Ba24 Mn7 O40 Si1 (No. 119) / HSE06 / mean atomic volume 17.2 Å^3/atom
Mo10 Na6 O33 (No. 2) / r2SCAN0 / mean atomic volume 13.6 Å^3/atom; vs measured: volume 13.54 Å³/atom (diffraction)
Dy1 Ge6 Mn6 (No. 191) / r2SCAN / mean atomic volume 14.5 Å^3/atom; vs measured: volume 14.85 Å³/atom (diffraction)
Ga1 Ho3 Se2 (No. 71) / r2SCAN / mean atomic volume 23.9 Å^3/atom
B1 Ga1 Ta4 (No. 125) / r2SCAN / mean atomic volume 15.2 Å^3/atom
Ca1 Ir2 Zr2 (No. 139) / r2SCAN / mean atomic volume 19.9 Å^3/atom
BaZn2Sn2 (I4/mmm) / r2SCAN / mean atomic volume 26.0 Å^3/atom; vs measured: BaZn2Sn2 (P4/nmm): volume 24.92 Å³/atom (diffraction)
CaLa17Sc6O36 (P1) / HSE06 / mean atomic volume 16.4 Å^3/atom
Co1 Cu1 Ge2 Zr2 (No. 11) / r2SCAN / mean atomic volume 15.9 Å^3/atom
Co5 Sc4 Ti1 (No. 123), spin polarisation off / r2SCAN+rVV10 / mean atomic volume 14.3 Å^3/atom
KGdMo2O8 (P-1) / r2SCAN / mean atomic volume 14.4 Å^3/atom; vs measured: KGdMo2O8 (Pbcn): volume 15.51 Å³/atom (293 K, diffraction)
ZrB4 (P4/mbm), no spin / r2SCAN+rVV10 / mean atomic volume 9.3 Å^3/atom